HfTi₅ (space group Immm)
functional: r2SCAN meta-GGA
logarithmic derivative of the magnetic moment with respect to volume: 3.91
inverse volume compressibility: 104 GPa

Zr₂Mn₃Si₄ (space group P2₁/c)
functional: r2SCAN meta-GGA
logarithmic derivative of the magnetic moment with respect to volume: 1.44
inverse volume compressibility: 119 GPa

Sr₃HfRuO₇ (space group I4mm)
functional: r2SCAN meta-GGA
logarithmic derivative of the magnetic moment with respect to volume: 0.19
inverse volume compressibility: 150 GPa

Sc₅Bi₃N (space group P6₃/mcm)
functional: r2SCAN meta-GGA
logarithmic derivative of the magnetic moment with respect to volume: -1.47
inverse volume compressibility: 70.1 GPa

ScMnPt6 (space group P4/mmm)
functional: r2SCAN meta-GGA
logarithmic derivative of the magnetic moment with respect to volume: 0.55
inverse volume compressibility: 222 GPa

FeIr₂ (space group Cm)
functional: r2SCAN meta-GGA
logarithmic derivative of the magnetic moment with respect to volume: 0.70
inverse volume compressibility: 288 GPa

Mn₄ZnAlC₂ (space group P6̄m2)
functional: r2SCAN meta-GGA
logarithmic derivative of the magnetic moment with respect to volume: 0.72
inverse volume compressibility: 145 GPa

Ti₂Mn₂IrPtAl₂ (space group P4̄m2)
functional: r2SCAN meta-GGA
logarithmic derivative of the magnetic moment with respect to volume: 0.95
inverse volume compressibility: 180 GPa

Tb₂Ni₃B₆ (space group Cmmm)
functional: r2SCAN meta-GGA
remark: 4f moments left out
logarithmic derivative of the magnetic moment with respect to volume: 4.02
inverse volume compressibility: 196 GPa

Sc3Zr (space group Pmmn)
functional: r2SCAN meta-GGA
logarithmic derivative of the magnetic moment with respect to volume: 1.09
inverse volume compressibility: 64.7 GPa

Fe₃Ir (space group Pmmn)
functional: r2SCAN meta-GGA
logarithmic derivative of the magnetic moment with respect to volume: 0.88
inverse volume compressibility: 185 GPa

BaCo₂GeAs (space group I4mm)
functional: r2SCAN meta-GGA
logarithmic derivative of the magnetic moment with respect to volume: 3.45
inverse volume compressibility: 63.9 GPa

MgZr₂TiC (space group P4/mmm)
functional: r2SCAN meta-GGA
logarithmic derivative of the magnetic moment with respect to volume: 5.46
inverse volume compressibility: 126 GPa

Fe6Pd5Pt (space group Immm)
functional: r2SCAN meta-GGA
logarithmic derivative of the magnetic moment with respect to volume: 0.33
inverse volume compressibility: 184 GPa

ScHfCo₄ (space group F4̄3m)
functional: r2SCAN meta-GGA
logarithmic derivative of the magnetic moment with respect to volume: 1.71
inverse volume compressibility: 158 GPa

Sc₃Te₄ (space group C2/m)
functional: r2SCAN+rVV10
logarithmic derivative of the magnetic moment with respect to volume: 5.17
inverse volume compressibility: 49.6 GPa

Zr2Fe2GeSiC (space group Cm)
functional: r2SCAN meta-GGA
logarithmic derivative of the magnetic moment with respect to volume: 1.10
inverse volume compressibility: 160 GPa

NbCoAu (space group Cmcm)
functional: r2SCAN meta-GGA
logarithmic derivative of the magnetic moment with respect to volume: 1.47
inverse volume compressibility: 176 GPa

CrNbS5 (space group P21/m)
functional: r2SCAN+rVV10
logarithmic derivative of the magnetic moment with respect to volume: 0.21
inverse volume compressibility: 37.9 GPa

quaternary Heusler TaFeCoAl
functional: r2SCAN meta-GGA
logarithmic derivative of the magnetic moment with respect to volume: 2.36
inverse volume compressibility: 194 GPa

NbMn₂Ni₉ (space group P4/mmm)
functional: r2SCAN meta-GGA
logarithmic derivative of the magnetic moment with respect to volume: 0.63
inverse volume compressibility: 198 GPa

NiCu (space group P-3m1)
functional: r2SCAN meta-GGA
logarithmic derivative of the magnetic moment with respect to volume: 1.04
inverse volume compressibility: 186 GPa

L12 FePd₃
functional: r2SCAN meta-GGA
logarithmic derivative of the magnetic moment with respect to volume: 0.11
inverse volume compressibility: 187 GPa
expt.: bulk modulus = 183 GPa (atomically ordered cubic (Cu3Au type), high-pressure powder neutron diffraction)

Y₆CoTe₅ (space group C2/m)
functional: r2SCAN+rVV10
logarithmic derivative of the magnetic moment with respect to volume: 0.73
inverse volume compressibility: 54.5 GPa